Simulation summary

r2SCAN predicts that trigonal ordered In0.25Al0.75As0.5P0.5 [P3m1] (remark: without LO-TO splitting) has a highest zone-center phonon frequency of 450 cm-1.
r2SCAN predicts that Cs2LiInCl6 [P-3m1] (-0.75% uniaxial strain along [1-100]) has a volume of 29 Å³/atom. Experiment gives unstrained Cs2LiInCl6 (R-3m) a volume of 28.02 Å³/atom (diffraction).
PET-OMat-S (machine-learned potential) predicts that trigonal BaLaSi2Ge2 [P-3m1] has a volume of 25 Å³/atom.
DD-RSH-CAM gives monoclinic Y2SnSe4 [C2/m] a theoretical smallest direct gap of 2.069 eV.
r2SCAN+SOC gives hexagonal Zr3N [P6322] a density of states within about 0.2 eV of the Fermi level of 0.528 states/eV per atom.
rVV10 predicts that Cr2S3Se [P3m1] (at 6 GPa) has a volume of 16 Å³/atom.
r2SCAN+SOC gives NbMnTe4 [P2/m] a density of states within about 0.2 eV of the Fermi level of 0.394 states/eV per atom, a largest spin moment on one atom of 3.830 μB and a largest orbital moment on one atom, in size of 0.044 μB.
PBEsol predicts that trigonal CdTiWO6 [P312] has a lowest optical phonon at the zone centre (negative if imaginary) of -97.37 cm⁻¹, a mean electronic relative permittivity of 5.803, a long-wavelength refractive index (mean over directions) of 2.409 and a birefringence (extraordinary less ordinary index) of -0.399.
rVV10 gives rhombohedral ordered AuGaSe1.5Te0.5 [R3m] a volume of 28 Å³/atom.
PBEsol predicts that tetragonal Zr4Au3In [P4/mmm] has a formation energy of -0.5 eV/atom.
r2SCAN predicts that rhombohedral B2PSb [R3m] has a lowest optical phonon at the zone centre (negative if imaginary) of 86.87 cm⁻¹.
PBEsol gives rhombohedral Ca2CdTeO6 [R3] a lowest optical phonon at the zone centre (negative if imaginary) of 120.6 cm⁻¹, a mean electronic relative permittivity of 4.230, a long-wavelength refractive index (mean over directions) of 2.057 and a birefringence (extraordinary less ordinary index) of -0.020.